First-principles data

Formula, Symmetry, Case, Functional, Cell volume per atom [A^3/atom], experiment
trigonal Se2 Sn1 Te4 Zn5, P3m1, -, PBEsol, 27.8, -
C10H10F6IN2P, C2/m, -1.5% biaxial strain in the (100) plane, rVV10, 11.6, "unstrained C10H10F6IN2P (C2/m): volume 12.51 Å³/atom (240 K, diffraction)"